Within PBEsol, As2SnTeSe4 (P1) is found to have a volume of 30 A^3/atom. Ag6GeSO8 (I41/amd) (-1% biaxial strain in the (001) plane) was studied in SevenNet-l3i5 (machine-learned potential), where its volume equals 15 A^3/atom. As measured, unstrained Ag6GeSO8 (I41/amd) has a volume of 14.42 Å³/atom (diffraction). monoclinic MnZn<sub>13</sub> (C2/m, no. 12) was studied in HSE06 (remark: doubtful), where its volume equals 15 A^3/atom. Within PET-OMat-S (machine-learned potential), trigonal Si<sub>3</sub>GeSn<sub>2</sub> (P3m1, no. 156) is found to have a volume of 26 A^3/atom. triclinic CuFeBr<sub>2</sub>I<sub>2</sub> (P1, no. 1) (biaxially strained by +1% in the (010) plane) was studied in r2SCAN+rVV10 (remark: doubtful: it relaxed to a cell whose proportions differ from the given one's by over 8%), where its volume equals 32 A^3/atom. tetragonal SnO<sub>2</sub> (I4/m, no. 87) was studied in MACE-MPA-0 (machine-learned potential), where its volume equals 16 A^3/atom. As measured, SnO2 (P42/mnm) has a volume of 11.92 Å³/atom (diffraction). Fe6SnSi (R-3m) was studied in WC, where its volume equals 12 A^3/atom. Within PBEsol, MgZnO2 (Cm) is found to have a volume of 12 A^3/atom.